Simulation summary

According to Boltzmann equation in the hybrid HSE06, O3-NaScO₂ (space group R3̄m, No. 166) (temperature: 300) has a mean lattice thermal conductivity at 300 K by the Boltzmann equation in HSE06 of 12.25 W/(m K), a lattice thermal conductivity in its worst direction at 300 K by the Boltzmann equation in HSE06 of 6.59 W/(m K), a ratio of the best direction's lattice thermal conductivity to the worst's at 300 K by the Boltzmann equation in HSE06 of 2.29, a mean width of the phonons, as a share of their frequency, at 300 K by the Boltzmann equation in HSE06 of 1.71 % and a share of the lattice thermal conductivity that is tunnelling between modes at 300 K by the Boltzmann equation in HSE06 of 1.85 %.
At the r2SCAN+rVV10 level, Zr₃BiTe (space group P4/nmm, No. 129) shows a shear modulus of 34 GPa and a Young's modulus of 82 GPa.
According to HSE06 with spin-orbit coupling where it matters, averaged at 300 K, over all directions, lithium metagermanate (Li₂GeO₃) (space group Cmc2₁, No. 36) has a mean hole mass in HSE06 of 3.64 mₑ.
According to the Boltzmann equation for a metal (on r2SCAN's electron-phonon coupling, with PBEsol's spin-orbit correction), HfPtAl (space group P6̄2m, No. 189) has a mean free path of electrons at 300 K in r2SCAN, with any correction for spin-orbit coupling of 2.7 nm, a phonon-limited resistivity at 300 K of 69.76 μΩ cm, a resistivity at 300 K of a square wire 8 nm wide in r2SCAN, with any correction for spin-orbit coupling of 36.7 μΩ cm, a Drude lifetime of the electrons at 300 K in r2SCAN, with any correction for spin-orbit coupling of 6.6 fs, a ratio of the highest to the lowest resistivity by direction in r2SCAN, with any correction for spin-orbit coupling of 5.48 and a phonon-limited resistivity at 300 K along the best direction in r2SCAN, with any correction for spin-orbit coupling of 31.74 μΩ cm.
At the PBEsol+DMFT at 600 K with no U on the anions level, FeVMoO7 (space group P-1) shows a photon energy at which an insulator's absorption reaches 5 per μm by DMFT of 2.7 eV, an absorption coefficient at 633 nm by DMFT of 0.0 per μm, a reflectance at 633 nm by DMFT of 17 %, a gap of the paramagnet in DMFT's optics of 2.4 eV and a solar absorptance of an insulator's 200 nm film by DMFT of 14 %.
At the linear response in r2SCAN level, YPd₃S₄ (space group Pm3̄n, No. 223) shows an electron-phonon coupling λ in r2SCAN of 0.61.
When LiGe2N3 (Cmc21) is measured, the band gap is 4.16 eV. According to HSE06, LiGe2N3 (space group Cmc21) has a theoretical least direct gap of 4.16 eV.
According to HSE06, SrZn₇O₈ (space group P3m1, No. 156) has a lattice thermal conductivity in its best direction at 300 K by the Boltzmann equation in HSE06 of 9.72 W/(m K).
According to r2SCAN+rVV10, titanium tritelluride (TiTe₃) (space group P2₁/m, No. 11) has a plasma frequency along a of 5.71 eV, a plasma frequency along b of 2.60 eV, a plasma frequency along c of 1.17 eV and a highest plasma frequency of any direction of 5.71 eV.
According to r2SCAN+rVV10, Pr₃GaTe₂ (space group C2/m, No. 12) (temperature: 300) (remark: without scattering by electrons; metallic, and in good metals electrons carry most of the heat; the lattice part leaves out scattering by electrons, so may be too high) has a lattice thermal conductivity in its best direction at 300 K by the Boltzmann equation in r2SCAN of 13.28 W/(m K), a mean lattice thermal conductivity with one isotope of each element at 300 K by the Boltzmann equation in r2SCAN of 12.43 W/(m K), a lattice thermal conductivity along a at 300 K by the Boltzmann equation in r2SCAN of 13.16 W/(m K), a lattice thermal conductivity along b at 300 K by the Boltzmann equation in r2SCAN of 11.15 W/(m K) and a lattice thermal conductivity along c at 300 K by the Boltzmann equation in r2SCAN of 12.69 W/(m K).
At the r2SCAN+rVV10 level, Zn₃BeTe₄ (space group P4̄3m, No. 215) shows a lattice thermal conductivity in its best direction at 300 K by the Boltzmann equation in r2SCAN of 16.45 W/(m K).
At the r2SCAN+U level, Cu₂Al₆O₅(BO₃)₄ (space group Cm, No. 8) shows a theoretical band gap of 2.51 eV.